Calculated properties

(112̄0)-oriented wurtzite indium(III) arsenide surface (space group P6₃mc), 12.9 Å slab / HSE06 / conduction band minimum below the vacuum level: 4.0 eV [measured: InAs (phase not stated): electron affinity = 4.9 eV (vacuum-cleaved surface)]
HfSnO4 (space group P21/m), (100) surface, 11.3 Å film / r²SCAN / conduction band minimum below the vacuum level: 4.5 eV
(001)-oriented MoIn₂O₆ surface (space group P4₂/mnm), 9.6 Å slab / r²SCAN / conduction band minimum below the vacuum level: 3.2 eV
(010)-oriented Si₃Ge₂Sn surface (space group Imm2), 8.1 Å thick hydrogen-passivated film / PW91 / conduction band minimum below the vacuum level: 3.6 eV
PbSi5C6 (space group P31m), (10-10) surface, 4.8 Å film / PBEsol / conduction band minimum below the vacuum level: 5.5 eV
(112̄0)-oriented SnCdSeTe surface (space group R3m), 4.3 Å slab / LDA / conduction band minimum below the vacuum level: 3.9 eV
In3GaTe4 (space group I-42m), (100) surface, 4.1 Å film / r²SCAN / conduction band minimum below the vacuum level: 4.4 eV
(110)-oriented ZnBeO₂ surface (space group I4̄2d), 6.1 Å slab / PBE / conduction band minimum below the vacuum level: 3.6 eV
cotunnite (PbCl2) (space group Pnma), (010) surface, 9.0 Å film / r²SCAN / conduction band minimum below the vacuum level: 3.4 eV
CdCl₂ (cadmium(II) chloride) (space group R3̄m), free-standing 2D crystal, 3 monolayers / PBEsol+D3 / conduction band minimum below the vacuum level: 4.5 eV
ordered In₀.₇₅Ga₀.₂₅Se (space group Pm), free-standing 2D crystal, 1L / PBE+D3(BJ) (remark: doubtful) / conduction band minimum below the vacuum level: 4.4 eV
galena (lead(II) sulfide), (001) face, 11.9 Å slab / WC / conduction band minimum below the vacuum level: 3.1 eV [measured: PbS (Fm-3m): electron affinity = 4.6 eV (300 K)]
In3AlGa2S3Se3 (space group Cm), sheet, 2 layers / PBE+D3(BJ) (remark: doubtful) / conduction band minimum below the vacuum level: 3.9 eV
wurtzite CdTe (space group P63mc), (10-10) surface, 7.9 Å film / PBEsol / conduction band minimum below the vacuum level: 3.9 eV [measured: CdTe (F-43m): electron affinity = 4.28 eV (p-type)]
B2AsSb (space group R3m), (11-20) surface, 7.1 Å film / LDA / conduction band minimum below the vacuum level: 4.8 eV
Sb₂S₃ (antimony sulfide), free-standing 2D crystal / PBE / conduction band minimum below the vacuum level: 4.3 eV
AgInSe₂ (silver indium diselenide) (space group P3m1), (112̄0) face, 8.6 Å slab / LDA / conduction band minimum below the vacuum level: 4.9 eV
(001)-oriented alpha-cristobalite silicon dioxide surface (space group P4₁2₁2), 5.3 Å slab / r²SCAN / conduction band minimum below the vacuum level: 4.4 eV [measured: SiO2 (amorphous): electron affinity = 0.9 eV (300 K, approximate)]
TiS₂ (titanium(IV) sulfide) (space group I4̄2d), (110) face, 7.6 Å slab / HSE03 / conduction band minimum below the vacuum level: 5.3 eV
(010)-oriented BiSbSeTe₂ surface (space group Cm), 6.4 Å slab / PBE+D3 / conduction band minimum below the vacuum level: 4.2 eV
Al6P2As3Sb (space group Cm), (010) surface, 18.2 Å film / PBEsol / conduction band minimum below the vacuum level: 3.9 eV
Sn2SiC (space group R3m), (11-20) surface, 3.8 Å film / LDA / conduction band minimum below the vacuum level: 4.4 eV
ScAlN2 (space group R-3m), (10-10) surface, 3.5 Å film / PBEsol / conduction band minimum below the vacuum level: 2.7 eV
Rb2KScH6 (space group Fm-3m), (110) surface, 6.5 Å film / PBE / conduction band minimum below the vacuum level: 1.4 eV
2H-tungsten disulphide (space group P6₃/mmc), free-standing 2D crystal, 2 monolayers / LDA / conduction band minimum below the vacuum level: 4.3 eV [measured: WS2 (R3m): electron affinity = 3.62 eV (film, 1 layer, inverse photoemission with UPS)]
InGaSb2 (space group P3m1), (11-20) surface, 4.5 Å film / RPBE / conduction band minimum below the vacuum level: 3.6 eV
alumotantite (aluminium tantalate), (010) face, 5.6 Å slab / r²SCAN / conduction band minimum below the vacuum level: 2.8 eV
Ge2PBr, sheet, under +2% of biaxial strain in its plane / PBEsol / conduction band minimum below the vacuum level: 4.5 eV
WSeTe, Se_Te× defect in a sheet, supercell size: 36 atoms / HSE06 (remark: doubtful) / conduction band minimum below the vacuum level: 3.3 eV
(112̄0)-oriented ordered In₀.₂Ga₀.₄Al₀.₄Sb surface (space group R3m), 6.7 Å slab / r²SCAN / conduction band minimum below the vacuum level: 4.6 eV
(010)-oriented In₂Cu₃ScO₆ surface (space group C2/m), 9.8 Å slab / PBE+U / conduction band minimum below the vacuum level: 3.7 eV
ordered Sn₀.₅Ge₀.₅O₂, (100) slab, ~10 Å thick ({110} of the parent tetragonal lattice) / LDA / conduction band minimum below the vacuum level: 7.4 eV